DFT results

| crystal | symmetry | system | theory | cell volume per atom [Å³/atom] | measured |
|---|---|---|---|---|---|
| tetragonal ordered Mg$_{0.5}$Cd$_{0.5}$Y$_3$Si$_2$ | P4/mmm | - | DFT-HSE06 | 23.4 | - |
| monoclinic Na$_2$Li$_2$TiS$_2$O$_2$ | C2/m | - | DFT-PBEsol | 13.6 | - |
| Ti2ZnN | R-3m | +0.8% uniaxial strain along [1-100] | DFT-r2SCAN | 13.0 | - |
| rhombohedral PbBi$_2$S$_4$ | R$\bar{3}$m | -3% biaxial strain parallel to (0001) | vdW-DF-C09 | 25.0 | unstrained PbBi2S4 (Pnma): volume 25.03 Å³/atom (diffraction) |
| rhombohedral B$_5$AlN$_4$P$_2$ | R3 | -0.5% biaxial strain parallel to (0001) | PET-MAD-S 1.6 (machine-learned potential) | 8.9 | - |
| hexagonal Hf$_2$Ti$_2$Al$_3$ | P6/mmm | uniaxial strain ε = +3% along [1$\bar{1}$00] | SevenNet-l3i5 (machine-learned potential) | 18.4 | - |
| tetragonal Pd$_2$CuSn | P4/mmm | at 2 gigapascals | optB88-vdW | 16.1 | - |
| tetragonal ordered Si$_{0.125}$Ge$_{0.875}$ | P$\bar{4}$m2 | uniaxial strain ε = +1.5% along [001] | GFN1-xTB (tight binding) | 24.2 | - |
| orthorhombic Cs$_2$PbClI$_3$ | Immm | - | rSCAN | 50.0 | - |
| tetragonal SrCaMgGa$_7$ | P$\bar{4}$m2 | - | DFT-r2SCAN | 20.8 | - |
| orthorhombic In$_2$BSbAs$_2$ | Imm2 | uniaxial strain ε = -0.5% along [100] | DFT-r2SCAN | 24.9 | - |
| rhombohedral Al$_6$N$_5$As | R3 | +1% biaxial strain parallel to (0001) | DFT-r2SCAN | 12.1 | - |
| triclinic C$_{14}$H$_4$S$_{12}$ | P$\bar{1}$ | at 2 gigapascals | r2SCAN+D3(BJ) | 13.6 | C14H4S12 (P-1) at ambient pressure: volume 15.67 Å³/atom (292 K, diffraction) |
| trigonal ordered MgS$_{0.125}$Se$_{0.875}$ | P3m1 | -4.5% biaxial strain parallel to (0001) | DFT-PBEsol | 24.4 | - |
| rhombohedral ZrRh$_4$Ga$_3$ | R$\bar{3}$m | +1% biaxial strain parallel to (0001) | DFT-PBEsol | 14.5 | - |
| antiperovskite La$_3$InN | Pm$\bar{3}$m | +3% biaxial strain parallel to (001) | SCAN | 28.0 | unstrained La3InN (Pm-3m): volume 26.96 Å³/atom (diffraction) |
| monoclinic Zr$_2$TiWSi$_4$ | Pm | +1.5% biaxial strain parallel to (001) | PET-OMat-S (machine-learned potential) | 16.3 | - |
| orthorhombic NbMoAuAl$_5$ | Pmm2 | - | DFT-r2SCAN | 15.6 | - |
| rhombohedral ordered Cd$_{0.75}$Zn$_{0.25}$S | R$\bar{3}$m | - | SCAN | 19.2 | - |
| Zr3Ti3N | P1 | at 4.5 GPa | DFT-PBEsol | 16.8 | - |
| half-Heusler DyNiSb | - | - | DFT-PBEsol | 20.6 | volume 20.92 Å³/atom (diffraction) |
| hexagonal V$_2$CSb | P6$_3$/mmc | +3% biaxial strain parallel to (0001) | r2SCAN+D3(BJ)-ATM | 13.8 | - |
| orthorhombic Ag$_2$S | Cmcm | - | PET-OMAD-S (machine-learned potential) | 18.9 | Ag2S (P21/c): volume 18.93 Å³/atom (diffraction) |
| famatinite-type In$_{0.75}$Ga$_{0.25}$As | I$\bar{4}$2m | uniaxial strain ε = +3% along [001] | DFT (LDA) | 26.1 | - |